GGA-PBEsol predicts that a (111)-oriented surface of L12 ScPd3 in Pm-3m, cubic (6.8 Å film) has a surface energy of 1.77 J/m2.
GGA-PBEsol gives B1 lead monosulfide a volume of 25.7 Å³/atom. Experimentally, it has a volume of 25.86 Å³/atom (120 K, diffraction).
r2SCAN meta-GGA gives a neutral Al vacancy defect (VAl) (next to 6 Al, 2 Rh and 6 Ru) in Ru2RhNiAl4 in Pmm2, orthorhombic (32-atom cell, from the pure elements) a formation energy of 4.55 eV.
PET-OMat-S (machine-learned potential) predicts that Ta3Cr2NbC6 in Pmm2, orthorhombic has an energy of mixing from Ta5NbC6 and Cr5NbC6 in the Pmmm structure of 28.99 meV/atom.
GGA-PBEsol gives AgLi5AlSn in R3m, rhombohedral a density of states within about 0.4 eV of the Fermi level of 0.327 states/eV per atom.
GGA-PBEsol predicts that In substituting for Al (InAl) (next to 8 Al, 2 Ti and 2 W) in TiWAl6 in C2/m, monoclinic (1 in 18) has a density of states within about 0.4 eV of the Fermi level of 0.315 states/eV per atom.
GGA-PBEsol predicts that the (100) surface of Si3Ge2Sn in Imm2 (4.1 Å film, hydrogen-capped) (remark: doubtful: it includes the strain energy of another functional's geometry) has a surface energy relative to the bulk and H2 molecules of 0.252 J/m².
AM05 gives the (010) surface of WP2 in Cmc21 (22.3 Å film) (remark: doubtful: it includes the strain energy of another functional's geometry) a surface energy of 1.62 J/m2.
GGA-PBE gives a neutral Sc vacancy defect (VSc) (site 2 of 2) in Y2Sc3AlN6 in C2/m, monoclinic (36-atom cell) a mean outward shift of the defect site's first shell of neighbours of 0.149 Å and a largest shift of a host atom of 0.237 Å.
AM05 gives HfZr3O8 in P1, triclinic a hole mass (harmonic mean over directions) of 1.808 m_e.
DFT-LDA predicts that neutral F in an interstitial position (F_i) in 2H graphite (carbon) (36-atom cell) (remark: doubtful) has a net spin moment of the cell of 0.055 μB and a largest spin moment on one atom of 0.005 μB.
PBEsol+D3 predicts that a (0001)-oriented surface of low quartz (silicon(IV) oxide) (7.3 Å film) has a computed smallest direct gap of 3.728 eV. As measured, bulk SiO2 (P42/mnm) has an optical gap of 8.75 eV (single crystal, 290 K, optical absorption threshold).